Calculated properties

Q: What does PET-OMAD-S+D3(BJ) (machine-learned potential) give for Cd2BaP2 (P-3m1) (ε_biax = -0.5% in the (11-20) plane)?
A: The average volume per atom is 23.5 Å^3/atom.

Q: What does DFT (PBEsol) give for Fe2Mn (Fmmm)?
A: The average volume per atom is 10.7 Å^3/atom.

Task: estimate the DFT (PBE) result for IrCo (R-3m) (-0.8% uniaxial strain along [11-20]) (remark: not the ground state).
Answer: average volume per atom 12.9 Å^3/atom

Task: estimate the PET-OMat-S (machine-learned potential) result for NiCoFe2B4 (Pm).
Answer: average volume per atom 7.9 Å^3/atom

Task: estimate the SevenNet-0 (machine-learned potential) result for TaSi3Ge4 (P-43m).
Answer: average volume per atom 22.9 Å^3/atom

Q: What does PET-OMat-S (machine-learned potential) give for defect chalcopyrite Ga2ZnSe4 (I-4)?
A: The average volume per atom is 25.1 Å^3/atom.

Task: estimate the SevenNet-l3i5 (machine-learned potential) result for HfGeSiO6 (P2).
Answer: average volume per atom 18.3 Å^3/atom

Q: What does DFT (PBEsol) give for Sn2Ge5Si5 (P1) (remark: doubtful: it relaxed to a cell whose proportions differ from the given one's by over 8%)?
A: The average volume per atom is 23.3 Å^3/atom.

Task: estimate the DFT-LDA result for In2MnSr (I4/mmm) (remark: not the ground state).
Answer: average volume per atom 24.6 Å^3/atom

Task: estimate the MACE-MPA-0 (machine-learned potential) result for PtCoRu2Si8 (R3m) (remark: doubtful: it relaxed to a cell whose proportions differ from the given one's by over 8%).
Answer: average volume per atom 14.9 Å^3/atom

Task: estimate the PET-OMat-S (machine-learned potential) result for AlGa4InAs6 (P3m1) (uniaxial [0001] strain of -1.5%).
Answer: average volume per atom 24.5 Å^3/atom

Task: estimate the DFT (PBEsol) result for MoSTe (F-43m).
Answer: average volume per atom 21.7 Å^3/atom

Q: What does DFT (PBE) give for PbSnGeSiO8 (P2)?
A: The average volume per atom is 10.9 Å^3/atom.

Measurements on unstrained PbS (Fm-3m) find a volume of 25.86 Å³/atom (120 K, diffraction).
Task: estimate the DFT (r2SCAN) result for galena (PbS) (Fm-3m) (+1.5% biaxial strain in the (001) plane).
Answer: average volume per atom 27.3 Å^3/atom

Q: What does WC give for ZnHgSSe (P3m1)?
A: The average volume per atom is 24.5 Å^3/atom.

As measured, V2Cd2O7 (P-1) has a volume of 12.79 Å³/atom (296 K, diffraction).
Q: What does DFT (PBE) give for thortveitite-type V2Cd2O7?
A: The average volume per atom is 14.6 Å^3/atom.

When HfN (Fm-3m) is measured, the volume is 11.53 Å³/atom (diffraction).
Q: What does revTPSS give for rock-salt HfN (Fm-3m)?
A: The average volume per atom is 11.5 Å^3/atom.

Q: What does revPBE give for LuInGa2O6 (Cm)?
A: The average volume per atom is 12.6 Å^3/atom.

Q: What does rigid-ion Morse (force field) give for SnZrGe4Si2O16 (Cm) (uniaxial [001] strain of -2.4%) (remark: doubtful: the cell isn't fully relaxed)?
A: The average volume per atom is 9.8 Å^3/atom.

Task: estimate the DFT (PBEsol) result for Ti3ZrN4 (Pm-3m) (uniaxial [001] strain of -1%).
Answer: average volume per atom 10.0 Å^3/atom

Q: What does DFT (r2SCAN) give for Sn2Hf2S7Se (Cm) (uniaxial [001] strain of +2%)?
A: The average volume per atom is 24.1 Å^3/atom.

Q: What does DFT (PBEsol) give for Al3Cu2Pt (Fmm2) (at p = 1.5 GPa)?
A: The average volume per atom is 13.8 Å^3/atom.

Task: estimate the DFT (PBE) result for Pb6SSe4Te (P-6m2).
Answer: average volume per atom 37.3 Å^3/atom

When unstrained CO2 (Pa-3) is measured, the volume is 14.82 Å³/atom (150 K, diffraction).
Task: estimate the PET-MAD-S 1.6+D3(BJ) (machine-learned potential) result for CO2 (C2) (-1.5% biaxial strain in the (001) plane).
Answer: average volume per atom 8.8 Å^3/atom